First-principles data

barium chloride (BaCl2), slab model of the (10-10) surface, about 14 Å thick, with F for the outermost Cl by HSE06@PBE -> computed energy gap 6.23 eV
Al2 C1 S1 Zr4 (P-3m1), B(C) center, 1 in 4 by PBEsol -> cell parameter a 3.378 Å, c lattice constant 14.70 Å, mean distance between the dopant and its 6 nearest neighbours 2.355 Å, volume change per atom 1.108 %
cobalt chloride (CoCl2) (P-3m1), freestanding sheet, 2 layers by TPSS -> ionization energy 6.58 eV
As1 Cl2 P1 Sn2 (Pm) by r²SCAN+D3(BJ) -> cell parameter a 6.387 Å, lattice constant b 4.003 Å, c lattice constant 6.923 Å, conventional unit cell angle β 90.05 deg
cadmium (Cd) (Fm-3m), (1 1 1) surface, 7.6 Å film by PBE -> E_vac − EF 3.99 eV [experiment: Cd (hcp (A3), P63/mmc): work function = 3.92 eV (thermionic)]
FeRu (P4/mmm), (110) surface, 5.4 Å film by MACE-MPA-0 (machine-learned potential) -> γ_surf 2.35 J/m2
KNbO3 (Pm), neutral O vacancy (6-fold site), 30-atom cell by LDA (remark: doubtful) -> total spin magnetic moment of the cell 0.001 μB
Fe-Co compound FeCo (Cmmm) by EAM (force field) -> volume per atom 11.4 Å³/atom [experiment: FeCo (Pm-3m): volume = 11.66 Å³/atom (diffraction)]
HfZrN2 (hafnium zirconium nitride) (Pmmn), (0 0 1) surface, 11.0 Å film by PBE -> E_vac − EF 3.44 eV
Sb4 Se3 Te3 (C2/m) by PBEsol -> minimum interatomic distance 2.789 Å
rhombohedral antimony (R-3m), (0001) surface, 14.7 Å film by PET-MAD-S 1.6 (machine-learned potential) -> γ_surf 0.19 J/m2
manganese bismuth (MnBi) (P63/mmc), (10-10) surface, 3.7 Å film by WC -> E_vac − EF 4.14 eV